We ran PBE+D3(BJ) on Hf₃Nb₂Te₁₀ (P3̄m1, trigonal) and found that its V/N is 27 A^3/atom.

We ran PBEsol on LaTi₂BiO₆ (R32, rhombohedral) and found that its V/N is 12 A^3/atom.

We ran MACE-MPA-0 (machine-learned potential) on CaPbTi₂O₆ (P4/mmm, tetragonal) and found that its V/N is 12 A^3/atom.

When PbMgSe₂ (Cm, monoclinic) is calculated with r2SCAN+rVV10, the V/N is 27 A^3/atom.

When ordered In₀.₇₅Al₀.₂₅N (Pm, monoclinic) (+3% (001) biaxial strain) is calculated with r2SCAN, the V/N is 15 A^3/atom.

We ran PBEsol on ordered Sc₀.₆₂₅Al₀.₃₇₅N (P6̄m2, hexagonal) and found that its V/N is 12 A^3/atom.

When wurtzite aluminium antimonide (P6₃mc, hexagonal) (-1.2% (112̄0) biaxial strain) is calculated with PBEsol, the V/N is 29 A^3/atom. When unstrained AlSb (F-43m) is measured, the volume is 28.86 Å³/atom (diffraction).

When BAlPSb (R3m) (at 4 GPa) is calculated with PET-OMat-S (machine-learned potential), the V/N is 17 A^3/atom.

When W₅Mo (Cmmm, orthorhombic) is calculated with PET-OMat-S (machine-learned potential), the V/N is 16 A^3/atom.

When ideal β-cristobalite germanium oxide (-1% (110) biaxial strain) is calculated with PBEsol, the V/N is 21 A^3/atom. When unstrained GeO2 (P42/mnm) is measured, the volume is 9.26 Å³/atom (diffraction).

When Cr3SbO7 (R3m) is calculated with PBE+U, the V/N is 13 A^3/atom.

When ordered ZnS₀.₅Te₀.₅ (R3m, rhombohedral) is calculated with PBEsol, the V/N is 24 A^3/atom.

When VReIr6 (P-6m2) (-1.5% biaxial strain in the (10-10) plane) is calculated with PET-OMat-S (machine-learned potential), the V/N is 14 A^3/atom.

When FeCoB (Pbcm, orthorhombic) is calculated with PBE, the V/N is 9 A^3/atom.

We ran PBE on GeSi2O6 (C222) (-2% uniaxial strain along [001]) and found that its V/N is 15 A^3/atom.

When CeRu₂Si₂ (I4/mmm, tetragonal) (-1.5% (001) biaxial strain) is calculated with SevenNet-0 (machine-learned potential), the V/N is 17 A^3/atom. In experiments on unstrained CeRu2Si2 (I4/mmm), the volume is 17.15 Å³/atom (diffraction).